First-principles data

KAgTe (No. 129) by r2SCAN+rVV10 => net magnetization 0.00 μ_B/atom
Pr5Si4 (P41212), (110) surface by r2SCAN => electron work function 2.65 eV
alpha-Na$_2$Si$_2$O$_5$ by r2SCAN => mass per unit volume 2.46 g/cm^3, energy above the convex hull of competing phases 7 meV per atom, cohesive energy 5.58 eV/atom [expt.: density = 2.47 g/cm³ (high-temperature form)]
tarbuttite (Zn$_2$(PO$_4$)(OH)), (001) face by r2SCAN+rVV10 => electron affinity at the semilocal level 3.35 eV, semilocal ionisation potential IP = E$_{vac}$ − E$_V$ 7.32 eV
Be$_8$CoAl$_8$Si$_7$N$_{24}$ (No. 1) by r2SCAN => maximum on-site magnetic moment 2.81 Bohr magnetons, saturation magnetic polarisation J$_s$ 0.00 T, energetic preference for ferromagnetism over the lowest-lying alternative ordering -3 meV per magnetic atom
BaB$_2$Se$_6$ (No. 64) by r2SCAN+rVV10 => mass per unit volume 4.71 g/cm^3, energy above the convex hull of competing phases 5 meV per atom, cohesive energy 4.14 eV/atom
TmYPd (No. 62), (201) face by r2SCAN => electron work function 2.87 eV
GaAl$_3$O$_6$ (No. 148) by HSE06 => computed band gap 6.95 eV [expt.: GaAl3O6 (alloy, R-3c): band gap = 7.88 eV (film, XPS energy-loss onset)]
YSbSe$_3$ (No. 62) by HSE06 => computed minimum direct band gap 1.83 eV, computed energy gap including spin-orbit interaction 1.69 eV
TiMo$_2$Si$_6$ (No. 21) by r2SCAN => mean atomic volume 13.5 Å3/atom
CdGa$_2$Se$_2$S$_2$ (No. 5) by HSE06+D3 => net magnetization 0.00 μ_B/atom
Pd, spin polarization neglected by r2SCAN+rVV10 => ΔH$_f$ 0.01 eV/atom